Computed values

- Sr2Ag2Ge in No. 15, (010) surface plane, t_film = 6.0 Å: HSEsol calculated band gap 0.00 eV
- TaNb2WS8 in No. 25, Cl replacing S (next to 1 Nb and 2 Ta), site fraction 1/16: HISS+SOC density of states within about 0.4 eV of the Fermi level 0.287 states/eV per atom
- Y4C5 in Pbam, La substituting for Y (5-fold site), 1 in 16: r2SCAN+SOC (remark: doubtful: it includes the strain energy of another functional's geometry) substitution energy 0.49 eV
- Ag2CdSiS3Se in No. 8, (010) surface plane, t_film = 7.8 Å: HISS+SOC calculated band gap 2.92 eV
- LiScZrCoCu2Al3 in Pm: DFT (LDA) (remark: doubtful: it includes the strain energy of another functional's geometry) energy of mixing from Sc2ZrCoCu2Al3 and Li2ZrCoCu2Al3 in the Amm2 structure 27.74 meV/atom
- Ti2TaSn in No. 123: mBEEF density of states within about 0.2 eV of the Fermi level 0.680 states/eV per atom, mean Fermi velocity 3.705 10⁵ m/s
- CrNi5Cu2 in No. 139, Co replacing Cr, site fraction 1/4: r2SCAN+rVV10 density of states within about 0.4 eV of the Fermi level 0.924 states/eV per atom, spin polarisation near the Fermi level -20.67 %, net spin moment of the cell 19.57 μB, largest spin moment on one atom 2.465 μB
- ZnGaAsS in No. 160: DFT-HSE06 calculated widest gap near the Fermi level 1.924 eV, calculated gap between filled and empty levels 1.924 eV
- Fe5PtPdNi3 in No. 38, (010) surface plane, t_film = 5.4 Å: BLYP net magnetic moment 1.74 μB per atom
- Al4Zr2C5 in No. 12, Cu replacing Al (site 2 of 2), site fraction 1/12: DFT-PBEsol (remark: doubtful: it relaxed to a cell whose proportions differ from the given one's by over 8%) substitution energy 2.84 eV
- Ca2Au2Cu in No. 71, (100) surface plane, t_film = 8.4 Å: AM05 calculated band gap 0.00 eV
- CaPtSi in No. 14, (010) surface plane, t_film = 5.7 Å: DFT-PBEsol calculated band gap 0.00 eV
- PtSSe in No. 156: DFT-r2SCAN density of states within about 0.4 eV of the Fermi level 0.100 states/eV per atom
- Hf2V3Pt in No. 166, neutral antisite Pt on the vanadium sublattice, 24 atoms/cell: rev-vdW-DF2 density of states within about 0.4 eV of the Fermi level 0.935 states/eV per atom
- HfTi2TaN4 in No. 25, neutral Hf vacancy, 32 atoms/cell: DFT-PBEsol density of states within about 0.4 eV of the Fermi level 0.320 states/eV per atom
- WRh3 in No. 59: rev-vdW-DF2 (remark: doubtful: it includes the strain energy of another functional's geometry) formation energy -0.26 eV per atom
- SrY3Zn4 in No. 123, neutral Y vacancy (site 3 of 3), 32 atoms/cell: DFT (LDA) density of states within about 0.4 eV of the Fermi level 0.755 states/eV per atom
- Li2O in P42/mnm, (001) surface, 13.8 Å film: GW (G₀W₀@r2SCAN) (remark: doubtful) calculated band gap 5.57 eV [expt.: bulk Li2O (Fm-3m): band gap = 8.0 eV]
- TiRhAs in No. 62: optB88-vdW (remark: doubtful: the average over energy may be far from the value at the Fermi level itself, and can even change the other way) density of states within about 0.4 eV of the Fermi level 0.493 states/eV per atom
- CaLa2Ru in No. 12, (100) surface plane, t_film = 12.6 Å: DFT-r2SCAN density of states within about 0.2 eV of the Fermi level 0.737 states/eV per atom
- Ca2VMnO7 in No. 8, neutral Ca self-interstitial, 33 atoms/cell: DFT-r2SCAN calculated widest gap near the Fermi level 0.940 eV, calculated gap between filled and empty levels 0.940 eV
- Ta5W4Cu in P4/mmm, (101) surface, 12.6 Å film: DFT-HSE06 work function 3.90 eV
- Sc3Hf2ZrN6 in No. 12, (010) surface plane, t_film = 4.8 Å: PET-OMat-S (machine-learned potential) surface energy 2.92 J/m²
- Cu2TeSe3 in No. 9, (010) surface plane, t_film = 17.1 Å: PET-OMat-S (machine-learned potential) surface energy 0.14 J/m²